Computed values

| crystal | symmetry | case | theory | remark | result | experimental value |
|---|---|---|---|---|---|---|
| NbB4 | P63/mmc | - | SevenNet-l3i5 (machine-learned potential) | - | G<sub>VRH</sub> 127.2 GPa; isotropic Young's modulus in the Voigt–Reuss–Hill (VRH) scheme 326.9 GPa; elastic stiffness coefficient c<sub>11</sub> 382.4 GPa; elastic stiffness coefficient c<sub>12</sub> 110.0 GPa; elastic stiffness coefficient c<sub>13</sub> 164.5 GPa; elastic stiffness coefficient c<sub>33</sub> 793.0 GPa | - |
| Hf5ZrGa2N2 | Amm2 | on the lattice of ZrV5Ga2N2 | GGA-PBEsol | without LO-TO splitting | highest optical phonon frequency at Γ 770 cm⁻¹ | - |
| WAs2 | C2/m | +1% biaxial strain in the (001) plane | MS-B86bl | - | electronic DOS in a window of about ±0.2 eV centered on the Fermi energy 0.387 states/eV per atom; E<sub>strained</sub> − E<sub>unstrained</sub> 3.090 meV/atom; average of the two in-plane principal stresses (tension taken as positive) 2.900 GPa | - |
| Co<sub>2</sub>Ni<sub>2</sub>Ga<sub>3</sub>Hg | Fmmm | - | r²SCAN+rVV10 | - | electronic DOS in a window of about ±0.4 eV centered on the Fermi energy 0.455 states/eV per atom; spin polarization near E<sub>F</sub> -15.52 %; maximum site-projected spin moment 1.298 μ_B | - |
| Ga<sub>3</sub>VO<sub>7</sub> | R3m | +2% biaxial strain in the (11-20) plane | PET-OMat-S (machine-learned potential) | - | E<sub>strained</sub> − E<sub>unstrained</sub> 6.380 meV/atom; average of the two in-plane principal stresses (tension taken as positive) 4.092 GPa | - |
| AgAuS<sub>2</sub> | C2/m | - | r²SCAN | - | calculated bandgap energy 0.00 eV | - |
| CsKSn<sub>2</sub>O<sub>3</sub> | C2 | - | AK13 | - | electron effective mass 1.00 m_0 | - |
| Sr2ZnS2F2 | P-4m2 | - | r²SCAN | - | formation enthalpy -2.77 eV atom⁻¹ | - |
| Ca<sub>2</sub>IrAgC | P4/mmm | - | SOGGA | - | mean atomic volume 19.5 Å3/atom | - |
| YPdIn | P-62m | - | TM | - | electronic DOS in a window of about ±0.4 eV centered on the Fermi energy 0.607 states/eV per atom | - |
| Li<sub>3</sub>PSe<sub>4</sub> | P-43m | - | PET-OMAD-S (machine-learned potential) | - | bulk elastic modulus 9 GPa | - |
| BaCuO<sub>4</sub> | P-1 | - | HSE | - | lowest ω<sub>opt</sub>(Γ) (< 0 if imaginary) 76.54 cm⁻¹ | - |
| Pb3SnS4 | Amm2 | - | HSE | - | calculated bandgap energy 1.34 eV | - |
| HCl phase III | - | at 1 GPa | DFT-LDA | - | lowest ω<sub>opt</sub>(Γ) (< 0 if imaginary) 92.44 cm⁻¹ | - |
| ordered Al<sub>0.5</sub>Ga<sub>0.5</sub>N | R3m | - | PET-MAD-S 1.6 (machine-learned potential) | without LO-TO splitting | highest optical phonon frequency at Γ 794 cm⁻¹ | - |
| ScZr<sub>2</sub>AgCu<sub>2</sub>Al<sub>3</sub> | Amm2 | - | PET-OMAD-S (machine-learned potential) | - | G<sub>VRH</sub> 54.75 GPa; isotropic Young's modulus in the Voigt–Reuss–Hill (VRH) scheme 140.5 GPa; Voigt-Reuss-Hill Poisson ratio ν<sub>VRH</sub> 0.283; polycrystalline P-wave velocity 5.536 km s⁻¹; transverse elastic wave velocity in the polycrystal 3.045 km s⁻¹; θ<sub>D</sub> from the mean sound velocity 393.2 K | - |
| SrPt3In2 | P6/mmm | - | HSE | - | lowest ω<sub>opt</sub>(Γ) (< 0 if imaginary) -51.03 cm⁻¹ | - |
| SrMgPdSi<sub>2</sub> | I-4m2 | - | HISS+SOC | - | mean atomic volume 19.7 Å3/atom | - |
| Ba<sub>2</sub>AuCu | R3m | +2.4% uniaxial strain along [1-100] | DFT-LDA | - | electronic DOS in a window of about ±0.2 eV centered on the Fermi energy 0.680 states/eV per atom; mean carrier speed at the Fermi energy 3.500 10⁵ m/s | - |
| K3OI | Pm-3m | - | HSE | - | mean atomic volume 30.3 Å3/atom | volume = 29.49 Å³/atom (diffraction) |
| At<sub>2</sub>Br | C2 | - | HISS | - | calculated smallest direct gap 1.810 eV | - |
| Cu<sub>2</sub>PbSe<sub>2</sub>Te | Imm2 | - | r²SCAN | - | electronic DOS in a window of about ±0.2 eV centered on the Fermi energy 0.589 states/eV per atom | - |
| V<sub>3</sub>CrB<sub>8</sub> | P6/mmm | - | r²SCAN | - | formation enthalpy -0.67 eV atom⁻¹ | - |
| Al<sub>2</sub>SSe<sub>2</sub> | I4<sub>1</sub>md | - | HSE06+D3(BJ) | - | calculated smallest direct gap 3.536 eV | - |